DFT results

Q: What does optB88-vdW give for KIn(TeO3)2 (Pnma)?
A: The formation enthalpy is -1.51 eV/atom.

Task: estimate the r2SCAN+rVV10 result for NaBa$_2$Cu$_3$S$_5$ (C2/m, No. 12).
Answer: atomic volume 21.0 Å^3/atom
In experiments on NaBa2Cu3S5 (C2/m), the volume is 21.12 Å³/atom (150 K, diffraction).

Q: What does r2SCANh give for CsAg$_5$Te$_3$ (P4$_2$/mnm, No. 136)?
A: The atomic volume is 28.1 Å^3/atom.
Measurements on CsAg5Te3 (P42/mnm) find a volume of 27.51 Å³/atom (diffraction).

Task: estimate the B3LYP result for cadmium tetraphosphide (CdP$_4$) (P2$_1$/c, No. 14) (single point on the r2SCAN geometry).
Answer: calculated E$_g$ (direct) 1.71 eV
Measurements on it find a band gap of 0.91 eV.

Q: What does r2SCAN0 give for scheelite strontium tungstate (I4$_1$/a, No. 88)?
A: The ε$_s$ is 8.3.
As measured, SrWO4 (I41/a) has a static permittivity of 8.1 (scheelite, ceramic, microwave frequency).

Task: estimate the r2SCAN+rVV10 result for Mn3Al2Si3O12 (Ia-3d).
Answer: single-crystal elastic constant C33 315 GPa, single-crystal elastic constant C44 92.8 GPa and single-crystal elastic constant C66 92.8 GPa
Experimentally, it has a C44 of 95.2 GPa (spessartite, garnet, single crystal, 298 K, 95 mol% spessartite).

Task: estimate the mTASK result for Na$_2$SrGeS$_4$ (R3c, No. 161) (single point on the r2SCAN geometry).
Answer: calculated band gap E$_g$ 4.35 eV
When it is measured, the band gap is 3.8 eV (powder, optical absorption edge).

Q: What does r2SCAN0 give for Ta$_5$Ge$_3$ (I4/mcm, No. 140)?
A: The atomic volume is 16.3 Å^3/atom.

Q: What does r2SCAN0 give for RbCuZrS3 (Cmcm)?
A: The formation enthalpy is -1.58 eV/atom.

Q: What does r2SCAN meta-GGA give for strontium dicarbide-I?
A: The lattice parameter a is 4.101 Å and the c is 6.805 Å.
As measured, it has a = 4.11, c = 6.68 Å (tetragonal).

Q: What does r2SCAN meta-GGA give for HfMo2 (Fd-3m)?
A: The lattice parameter a is 7.552 Å.
Experimentally, it has a = 7.562 Å (MgCu2 type).

Q: What does revPBE+D3 give for C15 HfV$_2$?
A: The atomic volume is 15.4 Å^3/atom.
Experimentally, it has a volume of 16.54 Å³/atom (diffraction).

Task: estimate the HSEsol result for chalcopyrite CdSiAs2 (I-42d).
Answer: calculated band gap E$_g$ 1.54 eV
Experimentally, it has a band gap of 1.51 eV (chalcopyrite).

Task: estimate the LAK result for Hf$_2$Au (I4/mmm, No. 139).
Answer: formation enthalpy -0.40 eV/atom

Task: estimate the r2SCANh result for zinc-blende cadmium telluride (geometry: r2SCAN-rVV10).
Answer: calculated E$_g$ (direct) 1.71 eV
Experiment gives it a band gap of 1.4 eV (p-type electrode).

Q: What does r2SCAN+rVV10, corrected for spin-orbit coupling give for cubic rubidium hexaiodotellurate?
A: The calculated E$_g$ (direct) is 1.49 eV.